Computed values

crystal & space group & system & functional & remark & result & experimental value \\
\hline
L12 Pt3In & Pm-3m & - & PET-MAD-S 1.6 (machine-learned potential) & - & average volume per atom 16 Å3/atom & volume = 15.86 Å³/atom (diffraction) \\
In$_{3}$Pd$_{4}$ & R$\bar{3}$ & Zn-on-In substitution, 1 out of 12 & PET-OMat-S (machine-learned potential) & - & ΔE$_{sub}$ 0.0 eV & - \\
ScHf3Al8 & Cm & Cd substituting for Al (site 2 of 4), 1 in 24 & optB88-vdW & doubtful: it includes the strain energy of another functional's geometry & ΔE$_{sub}$ 1.0 eV & - \\
Ni$_{3}$Mg$_{2}$O$_{8}$ & C2/m & - & GGA-PBEsol & - & formation energy per atom -1.4 eV/atom & - \\